{"formula": "Mg2AgInSe4", "sg": "I-42m", "case": "at 3 GPa", "xc": "DFT (PBEsol)", "V/N [Å³/atom]": 25.3}
{"formula": "rhombohedral ZnSiN2", "sg": "R3m", "case": "at 5 GPa", "xc": "PET-OMAD-S+D3(BJ) (machine-learned potential)", "V/N [Å³/atom]": 10.0}
{"formula": "monoclinic Ag4SiGeTe6", "sg": "Cm", "xc": "DFT (PBEsol)", "V/N [Å³/atom]": 29.9}
{"formula": "TiAlO3", "sg": "R-3", "case": "+0.5% biaxial strain in the (0001) plane", "xc": "r2SCAN meta-GGA", "V/N [Å³/atom]": 9.6}
{"formula": "ZrSc2Pt3Pd3In3", "sg": "Imm2", "case": "-2% biaxial strain in the (100) plane", "xc": "r2SCAN meta-GGA", "V/N [Å³/atom]": 17.3}
{"formula": "Ti2Ru3RhAl2", "sg": "I-4m2", "xc": "AM05", "V/N [Å³/atom]": 13.6}
{"formula": "rhombohedral Au", "sg": "R-3m", "lab value": "Au (Fm-3m): volume = 16.96 Å³/atom (diffraction)", "xc": "EAM (force field)", "V/N [Å³/atom]": 16.8}
{"formula": "monoclinic AlIn2B2As5", "sg": "Cm", "xc": "PET-MAD-S 1.6 (machine-learned potential)", "V/N [Å³/atom]": 20.6}
{"formula": "tetragonal CsRbCaCl4", "sg": "I4mm", "case": "+2.4% biaxial strain in the (001) plane", "xc": "AM05", "V/N [Å³/atom]": 36.3}
{"formula": "L12 FePd3", "sg": "Pm-3m", "case": "at 5 GPa", "xc": "MEAM (force field)", "V/N [Å³/atom]": 13.9}
{"formula": "tetragonal RbMgH2F", "sg": "P4/mmm", "xc": "SOGGA11", "V/N [Å³/atom]": 16.4}
{"formula": "tetragonal MoPt2Zn", "sg": "P4/mmm", "xc": "vdW-DF-cx", "V/N [Å³/atom]": 14.6}